First-principles data

formula; space group; system; method; remark; result; lab value
Si4Sr3Y; Cm, no. 8; -; DFT (LDA); -; E_form -0.57 eV per atom; -
Ge6MoSi2Ti2W; C2, no. 5; -; GAM; doubtful: it relaxed to a cell whose proportions differ from the given one's by over 8%; "N(E) within ~0.4 eV of EF 0.463 states/eV per atom; ΔE_mix vs. C2 WTiSiGe3 and C2 MoTiSiGe3 -0.365 meV/atom"; -
FeWF6; Fm-3m; -; WC; doubtful: the run may have ended in a false, metastable or unconverged electronic or spin state; magnetization M 0.72 Bohr magnetons per atom; -
lithium indium sulfide (LiInS2); Pmn21, no. 31; -; hybrid DFT (HSE06); doubtful; harmonic mean of the directional hole effective masses 1.155 m_e; -
Al5As2BiP2; R3m, no. 160; -; optB88-vdW; -; lowest optical phonon frequency at Γ (imaginary shown as negative) 36.76 cm⁻¹; -
Cd5S3Se3Zn; R3, no. 146; -; DFT (PBEsol); without LO-TO splitting; maximum zone-center phonon frequency (no LO-TO splitting) 278 cm⁻¹; -
SrCaAuCu; Amm2; -; r²SCAN+SOC; -; "N(E) within ~0.2 eV of EF 0.558 states/eV per atom; mean Fermi speed 4.642 10⁵ m/s"; -
sulphur dioxide (SO2); Aea2, no. 41; at p = 2 GPa; DFT (LDA); -; calculated direct band gap 2.828 eV; -
BaIn2MgPd2; P-3m1, no. 164; -; DFT (r2SCAN); -; lowest optical phonon frequency at Γ (imaginary shown as negative) 50.31 cm⁻¹; -
In2ZnSiN4; Pm; -; DFT (PBEsol); -; E_form -0.27 eV per atom; -
FrRb2Ag3Sb2; R-3m; -; DFT (PBEsol); doubtful; "mean electronic dielectric constant ε∞ 8.419; zero-frequency electronic refractive index (directional average) 2.901"; -
germanium arsenide (GeAs); C2/m, no. 12; -; HSE06+D3(BJ); -; calculated band gap Eg 0.00 eV; GeAs (monoclinic layered, C2/m): band gap = 0.8 eV (single crystal, 77 K, scanning tunnelling spectroscopy)
AlC2Hf; P4/mmm, no. 123; -2.4% axial strain in the [001] direction; DFT (r2SCAN); without LO-TO splitting; maximum zone-center phonon frequency (no LO-TO splitting) 722 cm⁻¹; -
potassium metagallate (KGaO2); P63/mmc, no. 194; in the KScO2 lattice; DFT (PBEsol); without LO-TO splitting; maximum zone-center phonon frequency (no LO-TO splitting) 512 cm⁻¹; -
As2BaCu4; Cmmm, no. 65; (100)-plane biaxial strain: +1.2%; DFT (PBEsol); -; "N(E) within ~0.2 eV of EF 0.384 states/eV per atom; average in-plane stress (tensile positive) 1.672 GPa"; -
AlLaNY2; P4/mmm, no. 123; -; PET-OMAD-S (machine-learned potential); -; Debye temperature from elastic constants 356.1 K; -
Co2SiZn2; P-3m1, no. 164; -; MS2; -; N(E) within ~0.2 eV of EF 0.560 states/eV per atom; -
Nb4Co3Ir; I4/mmm; -4.5% uniaxial strain along [110]; DFT (PBEsol); without LO-TO splitting; maximum zone-center phonon frequency (no LO-TO splitting) 283 cm⁻¹; -
Cd2Mg4S5Se; R3m, no. 160; -; hybrid DFT (HSE06); -; calculated band gap Eg 2.95 eV; -
rock-salt VC; Fm-3m; +1.12% shear strain between [110] and [001]; hybrid DFT (HSE06); -; calculated band gap Eg 0.00 eV; unstrained VC (NaCl type, Fm-3m): band gap = 0 eV (a metal, no gap)
B8MgTa3; P6/mmm, no. 191; -; HISS+SOC; -; calculated band gap Eg 0.00 eV; -
AuTa5; Cmmm, no. 65; -; hybrid DFT (HSE06); -; V/N 17.8 Å3/atom; -
CdHgMg2Se5Zn; Cm, no. 8; in the Mg2CdHgZnS5 lattice; DFT (PBEsol); -; calculated direct band gap 1.276 eV; -
AlCo2Ge2; P-3m1, no. 164; -; DFT (r2SCAN); -; V/N 13.2 Å3/atom; -
BeMgSnSiP4; I-4; -; PET-MAD-S 1.6 (machine-learned potential); -; V/N 20.6 Å3/atom; -
hexagonal tantalum diboride; -; -; hybrid DFT (HSE06); -; V/N 9.1 Å3/atom; volume = 8.81 Å³/atom (diffraction)
Ba4PSb3Zn2; Cm, no. 8; -; DFT (PBEsol); without LO-TO splitting; maximum zone-center phonon frequency (no LO-TO splitting) 244 cm⁻¹; -
Ta5V; P2/m, no. 10; -; HISS; -; N(E) within ~0.4 eV of EF 0.943 states/eV per atom; -
ZrVS3Se; P3m1; -; r²SCAN+rVV10; -; calculated band gap Eg 0.00 eV; -
ZnWSe4; C2/c; -; rVV10; -; "a 7.905 Å; length of lattice vector b 17.44 Å; unit-cell edge length c 5.879 Å; D_calc 6.032 g cm⁻³; mean NN distance 2.452 Å; angle β between the conventional lattice vectors a and c 129.8 deg"; -
Ge2Si; P-3m1, no. 164; -; AM05; -; calculated band gap Eg 0.47 eV; -
α-Si3N4; P31c; +3% biaxial strain in the (11-20) plane; DFT (r2SCAN); -; "a 7.893 Å; unit-cell edge length c 5.788 Å; D_calc 3.059 g cm⁻³; mean NN distance 1.745 Å; shortest N–neighbor distance in the first coordination shell 1.736 Å; longest N bond length in the first coordination shell 1.783 Å"; unstrained Si3N4 (α, P31c): a = 7.75, c = 5.62 Å, density = 3.18 g/cm³ (ceramic, sintered)